DFT results

| crystal | symmetry | system | functional | remark | result | experiment |
|---|---|---|---|---|---|---|
| beta-tin silicon | #141 | - | SCC-DFTB (tight binding) | - | average volume per atom 16.6 Å³ per atom | Si (Fd-3m): volume = 20.02 Å³/atom (diffraction) |
| ordered Ge0.9Si0.1 | #119 | -1.2% biaxial strain in the (001) plane | Tersoff (force field) | - | strain energy 3.164 meV/atom; mean in-plane normal stress in the tension-positive convention -1.920 GPa | - |
| Al3SbAs2 | #119 | - | PW91 | - | E_form -0.40 eV atom⁻¹ | - |
| CoFe | #221 | - | r²SCAN | - | electronic density of states near the Fermi level (within about 0.2 eV) 0.396 states/eV per atom; mean Fermi velocity ⟨v_F⟩ 5.383 10⁵ m/s; spin polarization ratio near the Fermi energy -32.29 %; largest atomic spin magnetic moment 2.994 Bohr magnetons | ordered moment = 2.9 μB (for Fe, ordered alloy, neutron diffraction and magnetometer) |
| SnSb2Te4 | - | sheet | HSE | - | EA 4.29 eV | - |
| Be12Ta | #139 | - | PET-OMat-S (machine-learned potential) | - | average volume per atom 8.6 Å³ per atom | - |
| L12 TiNi3 | - | - | GGA-PBEsol | - | density ρ 8.267 g/cm^3; ⟨d_NN⟩ 2.515 Å; a-axis length 3.556 Å; avg. NN distance at the Ni site (12 neighbors) 2.515 Å | - |
| Fe5Ni | P-3m1 | - | GGA-PBE | - | net magnetic moment μ 2.24 μ_B/atom | - |
| CdHgZnTe3 | #156 | +1.6% uniaxial strain along [11-20] | GGA-PBE | - | strain energy 0.921 meV/atom; uniaxial stress σ (positive in tension) 0.600 GPa | - |
| TaVO5 | Cmcm | at 6 GPa | PBE0 | - | calculated lowest direct band-gap energy E_dir 3.262 eV | - |
| Cu2SnMoSe6 | #146 | on the lattice of Cu2SnMoS6 | GGA-PBE | - | electronic density of states near the Fermi level (within about 0.2 eV) 0.406 states/eV per atom | - |
| RbOs2C6 | #227 | - | GGA-PBEsol | - | E_form 1.81 eV atom⁻¹ | - |
| ordered Ge0.25Si0.75O2 | #143 | -1.6% uniaxial strain along [0001] | GGA-PBEsol | - | a-axis length 5.098 Å; cell parameter along the c axis 8.615 Å; density ρ 2.439 g/cm^3; ⟨d_NN⟩ 1.620 Å; smallest first-neighbour distance of oxygen 1.598 Å; largest O–ligand distance in the first coordination shell 1.738 Å | - |
| Au2CuInSn | #156 | -3% biaxial strain in the (11-20) plane | GGA-PBE | - | average volume per atom 20.3 Å³ per atom | - |
| MnP-type MnAs | Pnma | - | PET-OMat-S (machine-learned potential) | not the ground state | average volume per atom 14.2 Å³ per atom | volume = 16.73 Å³/atom (diffraction) |
| Hf3SnO8 | #38 | - | revTPSS | - | calculated E_gap 2.93 eV | - |